Calculated properties

rock-salt RbF in Fm-3m, #225 was studied in rSCAN, where its computed energy gap equals 6.37 eV. When it is measured, the band gap is 10.0 eV (approximate value).
GaP was studied in DFT (PBEsol), where its computed energy gap equals 1.46 eV. In experiments on it, the band gap is 2.26 eV (cubic, 300 K).
LiGaGe in F-43m, #216 was studied in DFT (LDA), where its computed energy gap equals 0.00 eV.
Within rSCAN, ordered CdS0.5Te0.5 in P3m1, #156 is found to have a computed energy gap of 0.43 eV.
Within DFT (PBEsol), MoP2 in P6/mmm, #191 is found to have a computed energy gap of 0.00 eV. In the lab, MoP2 (orthorhombic Cmc21) shows a band gap of 0 eV (metallic, no gap).
NaCl-type LaAs was studied in DFT (PBEsol), where its computed energy gap equals 0.00 eV.
Within GW (G0W0@PBEsol), ZnTe in F-43m (+1% biaxial strain in the (111) plane) is found to have a computed energy gap of 2.08 eV. Experimentally, unstrained ZnTe (F-43m) has a band gap of 2.28 eV (298 K).
GaAl2P3 in P3m1, #156 was studied in DFT (r2SCAN), where its computed energy gap equals 1.89 eV.
ordered Si0.5Sn0.5 in P-6m2, #187 (under biaxial strain of +2.25% in the (0001) plane) was studied in PW91, where its computed energy gap equals 0.00 eV.
alpha-BeSO4 (under biaxial strain of -2% in the (001) plane) was studied in DFT (PBEsol), where its computed energy gap equals 7.05 eV.
Within PBE0@PBE, MgAl2O4 spinel (under biaxial strain of -3% in the (001) plane) is found to have a computed energy gap of 8.03 eV.
wurtzite ZnS in P63mc (+2% biaxial strain in the (0001) plane) was studied in PBEsol+D3(BJ), where its computed energy gap equals 2.17 eV. Experiment gives unstrained ZnS (2H, P63mc) a band gap of 3.91 eV (2 K, gap at Gamma).